Li4SrN2 in I4_1/amd by MACE-MPA-0 (machine-learned potential) → cell volume per atom 13.9 Å³ per atom
HfSi2C3 in Cmc2_1 by PET-OMat-S+D3(BJ) (machine-learned potential) → cell volume per atom 11.7 Å³ per atom
3C-SiC in F-43m by PET-OMat-S (machine-learned potential) → cell volume per atom 10.5 Å³ per atom [expt.: volume = 10.35 Å³/atom (diffraction)]
SnSi4C5 in I-4m2 by PET-OMat-S (machine-learned potential) → cell volume per atom 11.5 Å³ per atom
L12 Ni3Fe in Pm-3m by DFT-PBE → cell volume per atom 11.1 Å³ per atom [expt.: volume = 11.14 Å³/atom (diffraction)]
ordered ZnIn0.5Al1.5O4 in Cm by MACE-MPA-0 (machine-learned potential) → cell volume per atom 10.8 Å³ per atom
Pt3CoSi4 in Cm by PET-OMat-S (machine-learned potential) → cell volume per atom 14.4 Å³ per atom
Li3AlGa2S3Se3 in Cm by DFT-PBEsol → cell volume per atom 17.3 Å³ per atom
β-SnF2 in P212121 by PET-MAD-S 1.6 (machine-learned potential) → cell volume per atom 18.0 Å³ per atom [expt.: volume = 18.11 Å³/atom (diffraction)]
2H-GaP by PBE+D3(BJ) → cell volume per atom 20.7 Å³ per atom [expt.: GaP (F-43m): volume = 20.24 Å³/atom (diffraction)]
HfMoAs2 in Imm2 by PET-OMAD-S (machine-learned potential) → cell volume per atom 17.4 Å³ per atom
Si2GeO6 in C2 by DFT-PBE → cell volume per atom 13.7 Å³ per atom
ScZn2 in I4_1/amd by PET-OMat-S (machine-learned potential) → cell volume per atom 17.3 Å³ per atom
Sc3InAlN5 in Imm2 by PET-OMat-S (machine-learned potential) → cell volume per atom 11.3 Å³ per atom
KTiSe2 in R3m by DFT-PBEsol → cell volume per atom 23.0 Å³ per atom
NaLiNb2N4 in P2/m by SCAN → cell volume per atom 11.2 Å³ per atom
ordered Cd0.8Hg0.2S0.2Se0.8 in R3m by PET-OMat-S (machine-learned potential) → cell volume per atom 29.3 Å³ per atom
ordered RbCd4As0.5P2.5 in P2/m by SevenNet-l3i5 (machine-learned potential) → cell volume per atom 26.6 Å³ per atom
rokühnite (H4FeO2Cl2) by SevenNet-l3i5 (machine-learned potential) (remark: doubtful: it relaxed to a cell whose proportions differ from the given one's by over 8%) → cell volume per atom 13.3 Å³ per atom [expt.: volume = 12.06 Å³/atom (diffraction)]
K5Sr2Sb3 in I4/mmm by DFT-PBEsol → cell volume per atom 40.6 Å³ per atom
Al2PAs in P-4m2 by PET-MAD-S 1.6+D3(BJ) (machine-learned potential) → cell volume per atom 21.4 Å³ per atom
α-PbO2-type SnO2 by rigid-ion Morse (force field) → cell volume per atom 11.8 Å³ per atom [expt.: SnO2 (P42/mnm): volume = 11.92 Å³/atom (diffraction)]
TiTaSi2 in P-6m2 by DFT-PBEsol → cell volume per atom 15.1 Å³ per atom
ordered Hf0.25Zr0.25Ti0.5Si in Pm by DFT-PBEsol → cell volume per atom 15.8 Å³ per atom
CuSeO4 in Cmcm by DFT-PBEsol → cell volume per atom 11.9 Å³ per atom
NbHfV2O8 in C222 by DFT-PBEsol → cell volume per atom 12.1 Å³ per atom
In2Al5PAs6 in Cm by optB88-vdW → cell volume per atom 24.7 Å³ per atom
SnZrF6 in P2/c by rev-vdW-DF2 → cell volume per atom 13.7 Å³ per atom [expt.: volume = 13.83 Å³/atom (295 K, diffraction)]
LaYB4C4 in P4/m by DFT-PBEsol → cell volume per atom 10.7 Å³ per atom
BiTeI in P3m1 by DFT (LDA) → cell volume per atom 36.2 Å³ per atom
HfSnSe4 in C2/m by PBE+D3(BJ) → cell volume per atom 25.2 Å³ per atom
full-Heusler Co2FeAl by EAM (force field) → cell volume per atom 12.2 Å³ per atom